Calculated properties

r2SCAN meta-GGA run on Pt4Mo in #87, under biaxial strain of -1% in the (001) plane finished: lattice constant a = 6.174 Å, lattice constant c = 3.949 Å, density = 19.33 g/cm³, mean distance to the nearest neighbour = 2.736 Å, shortest distance from Mo to its first shell of neighbours = 2.758 Å, longest distance from Mo to its first shell of neighbours = 2.761 Å
r2SCAN meta-GGA run on TaVCN in #187 finished: lattice constant a = 3.535 Å, lattice constant c = 4.270 Å, density = 9.268 g/cm³, mean distance to the nearest neighbour = 2.041 Å
r2SCAN+D3(BJ) run on GaIn3Se2S2 in #8 finished: lattice constant a = 11.26 Å, lattice constant b = 3.912 Å, lattice constant c = 9.576 Å, density = 5.345 g/cm³, mean distance to the nearest neighbour = 2.523 Å, β of the conventional cell = 110.3 °
r2SCAN meta-GGA run on SrS2 in #140, external pressure of 3 GPa finished: lattice constant a = 6.036 Å, lattice constant c = 7.528 Å, density = 3.675 g/cm³, mean distance to the nearest neighbour = 2.409 Å, shortest distance from Sr to its first shell of neighbours = 3.046 Å, longest distance from Sr to its first shell of neighbours = 3.046 Å [measured: SrS2 (I4/mcm) at ambient pressure: a = 6.095, c = 7.616 Å (cell quoted from ICSD entry 642)]
r2SCAN meta-GGA run on Ru2ScP2 in #139 finished: lattice constant a = 3.989 Å, lattice constant c = 9.221 Å, density = 6.994 g/cm³, mean distance to the nearest neighbour = 2.434 Å
r2SCAN meta-GGA run on GaY3Se2 in #71, under biaxial strain of +1% in the (001) plane finished: lattice constant a = 4.055 Å, lattice constant b = 5.878 Å, lattice constant c = 12.57 Å, density = 5.478 g/cm³, mean distance to the nearest neighbour = 2.907 Å, shortest distance from Se to its first shell of neighbours = 2.924 Å
r2SCAN meta-GGA run on HgPb2Cl4 in C2/m finished: lattice constant a = 16.38 Å, lattice constant b = 4.339 Å, lattice constant c = 7.812 Å, density = 4.941 g/cm³, mean distance to the nearest neighbour = 2.901 Å, β of the conventional cell = 113.6 °
r2SCAN meta-GGA run on Nb2TaZr in #225 finished: lattice constant a = 6.728 Å, density = 9.989 g/cm³, mean distance to the nearest neighbour = 2.913 Å
DFT (PBEsol) run on NaAgF2 in P21/m finished: lattice constant a = 4.631 Å, lattice constant b = 3.269 Å, lattice constant c = 7.056 Å, density = 5.278 g/cm³, mean distance to the nearest neighbour = 2.291 Å, β of the conventional cell = 95.89 °
r2SCAN meta-GGA run on Sc2InGaN4 in P3m1, -0.8% uniaxial strain along [0001] finished: lattice constant a = 3.474 Å, lattice constant c = 10.68 Å, density = 4.916 g/cm³, mean distance to the nearest neighbour = 2.054 Å, shortest distance from In to its first shell of neighbours = 2.130 Å, longest distance from In to its first shell of neighbours = 2.211 Å
HSE06 hybrid DFT run on Cd3LiRbO4 in #8 finished: lattice constant a = 12.02 Å, lattice constant b = 3.681 Å, lattice constant c = 8.703 Å, density = 5.841 g/cm³, mean distance to the nearest neighbour = 2.180 Å, β of the conventional cell = 133.2 °
r2SCAN meta-GGA run on HgMg3S4 in #215, external pressure of 3 GPa finished: lattice constant a = 5.633 Å, density = 3.732 g/cm³, mean distance to the nearest neighbour = 2.425 Å, shortest distance from Hg to its first shell of neighbours = 2.533 Å, longest distance from Hg to its first shell of neighbours = 2.533 Å, change in volume = -4.427 %
r2SCAN meta-GGA run on Al2ZrSi in #139 finished: lattice constant a = 3.840 Å, lattice constant c = 9.033 Å, density = 4.321 g/cm³, mean distance to the nearest neighbour = 2.715 Å
r2SCAN meta-GGA run on PtSe in R3m, +2% biaxial strain in the (0001) plane finished: lattice constant a = 10.80 Å, lattice constant c = 3.500 Å, density = 11.60 g/cm³, mean distance to the nearest neighbour = 2.521 Å, shortest distance from Se to its first shell of neighbours = 2.521 Å, longest distance from Se to its first shell of neighbours = 2.659 Å
r2SCAN meta-GGA run on B1 TaC finished: lattice constant a = 4.462 Å, density = 14.43 g/cm³, mean distance to the nearest neighbour = 2.231 Å, shortest distance from C to its first shell of neighbours = 2.231 Å, longest distance from C to its first shell of neighbours = 2.231 Å [measured: a = 4.455 Å (face-centred cubic), density 14.3 g/cm³ (298 K)]
r2SCAN meta-GGA run on AgLuSSe in #166 finished: lattice constant a = 4.321 Å, lattice constant c = 33.36 Å, density = 7.277 g/cm³, mean distance to the nearest neighbour = 2.681 Å, shortest distance from Se to its first shell of neighbours = 2.744 Å, longest distance from Se to its first shell of neighbours = 3.061 Å